tetragonal Cd2Co2AuRhTa2 (space group P-4m2), (110)-plane biaxial strain: +2% by PBEsol+DMFT => calculated band gap 0.00 eV
tetragonal InIr4Y2Ge3 (space group P-4m2) by HSE => calculated band gap 0.00 eV
NaZnP (space group P-6m2) by HSE => calculated band gap 1.21 eV
trigonal Co2FeHf3 (space group P-3m1), +4.5% shear, axes [11-20] and [1-100] by GGA-PBEsol => calculated band gap 0.00 eV
monoclinic CCl3F3Ge (space group C2/m) by B3PW91 => calculated band gap 6.73 eV
orthorhombic ordered InTe0.5Se0.5 (space group Fmmm), (010)-plane biaxial strain: -0.75% by HSE => calculated band gap 0.30 eV
triclinic Sc4CSeS2 (space group P-1), +2.4% biaxial strain in (001), no Poisson relaxation by HSE => calculated band gap 0.00 eV
orthorhombic AgF2 (space group Cmce), (010)-plane biaxial strain: +0.5% by HSE06+D3(BJ) => calculated band gap 0.00 eV [experiment: unstrained AgF2 (alpha-AgF2, Pbca): band gap = 2.2 eV (ceramic, spectroscopic ellipsometry)]
orthorhombic TaGaCa4O8 (space group Cmmm) by mBJ => calculated band gap 4.77 eV
orthorhombic CClN (space group Pmmn) by HSE06+D3 => calculated band gap 7.44 eV
gray As (space group R-3m), -1.2% biaxial strain in the (0001) plane by rev-vdW-DF2 => calculated band gap 0.00 eV [experiment: unstrained As (amorphous): band gap = 1.18 eV (300 K)]
SrYZn2Ga2 (space group P-3m1) by HSE03 => calculated band gap 0.00 eV
monoclinic Pd8Pt2Mn (space group C2/m), without spin polarization by N12 => calculated band gap 0.00 eV
rhombohedral Zn5Hg2S5Se2 (space group R3m) by mBJ => calculated band gap 1.87 eV
rhombohedral ordered Mg0.5Zn0.5TiPt2 (space group R-3m) by r²SCAN => calculated band gap 0.00 eV
orthorhombic RbTe (space group Pbam), +1.6% strain applied along the [100] axis by HSE06@PBE => calculated band gap 1.60 eV
cubic Mo5Cr3 (space group Im-3m) by HSE => calculated band gap 0.00 eV
monoclinic CrNbMo2W2C6 (space group Cm), -3.6% biaxial strain in (001), no Poisson relaxation by GGA-PBEsol => calculated band gap 0.00 eV
rhombohedral GaAgS2 (space group R-3m), constrained to the AgInS2 lattice by HISS+SOC => calculated band gap 1.07 eV [experiment: unstrained GaAgS2 (I-42d): band gap = 2.62 eV (298 K)]
rhombohedral Sc6SnTe10 (space group R-3m), (0001)-plane biaxial strain: +1.5% by r²SCAN+D3(BJ) => calculated band gap 0.38 eV
C6H2F4O2 (space group P21/c), at 1 GPa by r²SCANh => calculated band gap 4.07 eV
tetragonal OsO4 (space group I-42m), pressure: 1 GPa by ωB97X => calculated band gap 9.39 eV
monoclinic MoMgSe4 (space group P2/c) by r²SCAN => calculated band gap 0.00 eV
monoclinic Sc3LaAs4Se4 (space group Pm), +2.25% biaxial strain in (010), no Poisson relaxation by GGA-PBEsol => calculated band gap 0.00 eV
rhombohedral IrTe6Br3 (space group R-3c) by LDA => calculated band gap 0.98 eV
MnCu2TeO6 (space group R3) by PBEsol+SOC => calculated band gap 0.00 eV
ZnTe (space group P63/mmc), started as Cmcm by r²SCAN (remark: doubtful: it relaxed to a cell whose proportions differ from the given one's by over 8%) => calculated band gap 0.30 eV [experiment: ZnTe (zinc blende, F-43m): band gap = 2.25 eV]
triclinic C7H7ClO4 (space group P-1), +4.5% biaxial strain in (010), no Poisson relaxation by HSE06+D3 => calculated band gap 3.96 eV
monoclinic Hf2Te3SCl4 (space group Cm) by evGW0@r²SCAN => calculated band gap 1.92 eV
orthorhombic Ni3Pd2GeSi3 (space group Amm2) by HSE => calculated band gap 0.00 eV
cubic Hf3MgN (space group Pm-3m) by HSE => calculated band gap 0.00 eV
monoclinic Re2HfS3Se2Te (space group Cm), (001)-plane biaxial strain: -0.8% by PBE0 (remark: doubtful: the step to a band edge, which was taken from another method's bands, may not hold here) => calculated band gap 1.59 eV